Computed values

kesterite SnMnCu₂Se₄ was studied in r2SCAN+rVV10, where its maximum magnetic moment on an individual atom equals 4.22 μ_B, its spontaneous magnetization equals 0.00 T and its energy by which FM order is favored over the best competing order equals -11 meV per magnetic atom. PuCa₂F₇ [Immm] was studied in r2SCAN meta-GGA, where its maximum magnetic moment on an individual atom equals 4.45 μ_B, its spontaneous magnetization equals 0.00 T and its energy by which FM order is favored over the best competing order equals -1 meV per magnetic atom. Within r2SCAN meta-GGA, MoFe₃O₆ [R3] (remark: the magnetic order is undecided) is found to have a maximum magnetic moment on an individual atom of 3.74 μ_B, a spontaneous magnetization of 0.22 T and an energy by which FM order is favored over the best competing order of -13 meV per magnetic atom. Fe6CdGe6 [P6/mmm] was studied in r2SCAN meta-GGA, where its maximum magnetic moment on an individual atom equals 2.53 μ_B, its spontaneous magnetization equals 0.00 T, its absolute value of the spin polarization at EF equals 0.0 % and its energy by which FM order is favored over the best competing order equals -30.4 meV per magnetic atom. Within r2SCAN meta-GGA, HfMnH3 [Cmcm] is found to have a maximum magnetic moment on an individual atom of 0.78 μ_B, a spontaneous magnetization of 0.00 T, an absolute value of the spin polarization at EF of 0.0 % and an energy by which FM order is favored over the best competing order of -7 meV per magnetic atom. Within r2SCAN meta-GGA, Pt₃Mn₂TiSb₃ [Imm2] is found to have a maximum magnetic moment on an individual atom of 4.24 μ_B, a spontaneous magnetization of 0.58 T, an absolute value of the spin polarization at EF of 100 % and an energy by which FM order is favored over the best competing order of 38 meV per magnetic atom. ScVO3 [Cc] was studied in r2SCAN meta-GGA (remark: the magnetic order is undecided), where its maximum magnetic moment on an individual atom equals 1.46 μ_B, its spontaneous magnetization equals 0.00 T and its energy by which FM order is favored over the best competing order equals -0.5 meV per magnetic atom. VCr₄MnS₈ [P2/m] was studied in r2SCAN meta-GGA, where its maximum magnetic moment on an individual atom equals 4.22 μ_B, its spontaneous magnetization equals 0.00 T and its energy by which FM order is favored over the best competing order equals -73 meV per magnetic atom. Within r2SCAN meta-GGA, MoTi₂ [I4/mmm] (remark: the magnetic order is undecided) is found to have a maximum magnetic moment on an individual atom of 0.36 μ_B, a spontaneous magnetization of 0.21 T, an absolute value of the spin polarization at EF of 8 % and an energy by which FM order is favored over the best competing order of 2.8 meV per magnetic atom. Within DFT (PBE), PdGdN [P4/nmm] is found to have a maximum magnetic moment on an individual atom of 6.79 μ_B, a spontaneous magnetization of 1.70 T, an absolute value of the spin polarization at EF of 58 % and an energy by which FM order is favored over the best competing order of 1 meV per magnetic atom. Fe2(TeO3)3 [P63/m] was studied in r2SCAN+U, where its maximum magnetic moment on an individual atom equals 3.95 μ_B, its spontaneous magnetization equals 0.00 T and its energy by which FM order is favored over the best competing order equals -13 meV per magnetic atom. Experiment gives Fe2(TeO3)3 (phase not stated) an ordered moment of 4.6 μB (for Fe, helical structure, plane normal along c, neutron diffraction). Within r2SCAN meta-GGA, Mn₂Mg₅O₈ [Immm] (remark: the magnetic order is undecided) is found to have a maximum magnetic moment on an individual atom of 4.12 μ_B, a spontaneous magnetization of 0.00 T and an energy by which FM order is favored over the best competing order of -25 meV per magnetic atom. CrSbTe₃ [Pnma] was studied in r2SCAN+rVV10, where its maximum magnetic moment on an individual atom equals 3.17 μ_B, its spontaneous magnetization equals 0.00 T and its energy by which FM order is favored over the best competing order equals -3 meV per magnetic atom. InFeCdS₄ [P3m1] was studied in r2SCAN meta-GGA, where its maximum magnetic moment on an individual atom equals 3.49 μ_B, its spontaneous magnetization equals 0.00 T and its energy by which FM order is favored over the best competing order equals -276.4 meV per magnetic atom. Within r2SCAN+U, Co₂PO₄F [P-1] is found to have a maximum magnetic moment on an individual atom of 2.58 μ_B, a spontaneous magnetization of 0.00 T and an energy by which FM order is favored over the best competing order of -5 meV per magnetic atom. MoCl₃ [P-31m] was studied in r2SCAN+U, where its maximum magnetic moment on an individual atom equals 2.17 μ_B, its spontaneous magnetization equals 0.00 T and its energy by which FM order is favored over the best competing order equals -1.7 meV per magnetic atom. Within r2SCAN+U, UGdK₂O₆ [Fm-3m] is found to have a maximum magnetic moment on an individual atom of 6.77 μ_B, a spontaneous magnetization of 0.43 T, an absolute value of the spin polarization at EF of 100 % and an energy by which FM order is favored over the best competing order of 40 meV per magnetic atom. Within r2SCAN meta-GGA, Be₂LuEu₂Si₄ [Amm2] is found to have a maximum magnetic moment on an individual atom of 6.74 μ_B, a spontaneous magnetization of 1.01 T, an absolute value of the spin polarization at EF of 27 % and an energy by which FM order is favored over the best competing order of 2 meV per magnetic atom. NiLi₆N₃ [Cm] was studied in r2SCAN meta-GGA, where its maximum magnetic moment on an individual atom equals 0.44 μ_B, its spontaneous magnetization equals 0.00 T and its energy by which FM order is favored over the best competing order equals -57 meV per magnetic atom. Within r2SCAN+rVV10, MnBaGe₃O₉ [P-6c2] is found to have a maximum magnetic moment on an individual atom of 2.48 μ_B, a spontaneous magnetization of 0.00 T and an energy by which FM order is favored over the best competing order of -7 meV per magnetic atom. Bi₄AgMn₂Li₇ [Cm] was studied in r2SCAN+rVV10, where its maximum magnetic moment on an individual atom equals 4.17 μ_B, its spontaneous magnetization equals 0.00 T and its energy by which FM order is favored over the best competing order equals -112.3 meV per magnetic atom. Na2Ni3O6 [C2/m] was studied in r2SCAN+U, where its maximum magnetic moment on an individual atom equals 1.66 μ_B, its spontaneous magnetization equals 0.00 T and its energy by which FM order is favored over the best competing order equals -5 meV per magnetic atom. Within DFT (PBE), L12 InSc₃ is found to have a maximum magnetic moment on an individual atom of 0.38 μ_B, a spontaneous magnetization of 0.19 T, an absolute value of the spin polarization at EF of 53 % and an energy by which FM order is favored over the best competing order of 10 meV per magnetic atom. As measured, InSc3 (P63/mmc) has an ordered moment of 0.051 μB (for Sc, magnetisation) and a saturation moment per atom of 0.03 μB. Gd₂CBr₂ [P-3m1] was studied in PBE+D3 (remark: the magnetic order is undecided), where its maximum magnetic moment on an individual atom equals 6.88 μ_B, its spontaneous magnetization equals 1.36 T and its energy by which FM order is favored over the best competing order equals 0.0 meV per magnetic atom. Within r2SCAN+U, NaCaCr2O6 [Pc] is found to have a maximum magnetic moment on an individual atom of 2.35 μ_B, a spontaneous magnetization of 0.00 T and an energy by which FM order is favored over the best competing order of -75 meV per magnetic atom. TiCaH₃ [Pm-3m] was studied in DFT (PBE), where its maximum magnetic moment on an individual atom equals 1.00 μ_B, its spontaneous magnetization equals 0.00 T and its energy by which FM order is favored over the best competing order equals -295 meV per magnetic atom. Within r2SCAN meta-GGA, CrSeS [C2/m] is found to have a maximum magnetic moment on an individual atom of 2.79 μ_B, a spontaneous magnetization of 0.00 T and an energy by which FM order is favored over the best competing order of -14 meV per magnetic atom. Within r2SCAN meta-GGA, hexagonal MnK₂F₆ is found to have a maximum magnetic moment on an individual atom of 2.44 μ_B, a spontaneous magnetization of 0.27 T and an energy by which FM order is favored over the best competing order of 0.0 meV per magnetic atom. Within r2SCAN meta-GGA, Na3MgNi4O8 [P2/m] (remark: the magnetic order is undecided) is found to have a maximum magnetic moment on an individual atom of 1.59 μ_B, a spontaneous magnetization of 0.23 T and an energy by which FM order is favored over the best competing order of -36 meV per magnetic atom. Within r2SCAN+rVV10, 2H-AgNiO2 [P63/mmc] is found to have a maximum magnetic moment on an individual atom of 0.98 μ_B, a spontaneous magnetization of 0.26 T, an absolute value of the spin polarization at EF of 100 % and an energy by which FM order is favored over the best competing order of 13 meV per magnetic atom. As measured, AgNiO2 (2H hexagonal, charge-ordered sqrt3 x sqrt3 cell, P6322) has an ordered moment of 1.522 μB (for Ni, 4 K, neutron powder diffraction). Na3Fe2S4 [Cmmm] was studied in DFT (PBEsol), where its maximum magnetic moment on an individual atom equals 2.73 μ_B, its spontaneous magnetization equals 0.00 T, its absolute value of the spin polarization at EF equals 0.0 % and its energy by which FM order is favored over the best competing order equals -200 meV per magnetic atom. Within HSE06 hybrid DFT, Li4Cr3MoO8 [R-3m] is found to have a maximum magnetic moment on an individual atom of 2.43 μ_B, a spontaneous magnetization of 0.49 T and an energy by which FM order is favored over the best competing order of -124 meV per magnetic atom.